Calculated properties

Formula & Space group & Method & Formation energy [eV/atom] & experimental value \\
\hline
KHAs2O6 & P1 & HSE06 & -1.33 & - \\
LiAsSe2 & Pca21, no. 29 & r²SCAN & -0.61 & - \\
P-AuBr & - & r2SCAN+rVV10 & -0.11 & formation enthalpy = -14 kJ/mol (powder, 298.15 K, evaluated thermochemical table) \\
Be11C4N2 & R-3m, no. 166 & r2SCAN+rVV10 & -0.52 & - \\
KPbF3 & R-3, no. 148 & PBE0 & -2.59 & - \\
CoHf2O5 & Cmcm & PBE & -2.70 & - \\
ZnBe2N2 & Immm, no. 71 & BEEF-vdW & -0.61 & - \\
Sc3Mn3Co10Ni2 & Cm, no. 8 & r²SCAN & -0.26 & - \\
BaLa2ThO6 & P-3m1, no. 164 & r²SCAN & -3.66 & - \\
Cs2NiSbAs & Amm2, no. 38 & r²SCAN & -0.50 & - \\
ZrBr & R-3m, no. 166 & PBE & -1.02 & - \\
Cs7PdP & Cmcm, no. 63 & r²SCAN & -0.14 & - \\
austenitic Ni2MnGa & - & PBE & -0.27 & formation enthalpy = -119.2 kJ/mol (298 K, direct reaction calorimetry) \\
RbPbBr3 & P-1, no. 2 & r2SCAN+rVV10 & -1.43 & - \\
Sr2BiFeO6 & R32, no. 155 & r2SCAN+U & -2.16 & - \\
Th3U2Pd2Pt13 & C2/m & r2SCAN+rVV10 & -1.01 & - \\
Ta5OsSi2 & I4/mcm, no. 140 & PBE & -0.41 & - \\
cubic perovskite KMgBr3 & - & r2SCAN+rVV10 & -1.78 & - \\
ZrOs3B2 & P6/mmm, no. 191 & PBE & -0.33 & - \\
cubic TlMnCl3 & - & HSE06 & -1.41 & - \\
Hf2FeP2 & P-3m1, no. 164 & r2SCAN+rVV10 & -1.08 & - \\
LiVCl3 & C2/m, no. 12 & r2SCAN+U+rVV10 & -1.77 & - \\
TlSc5S8 & C2/m, no. 12 & r²SCAN & -2.01 & - \\
Co3RuP2 & Pmn21, no. 31 & r2SCAN+rVV10 & -0.47 & - \\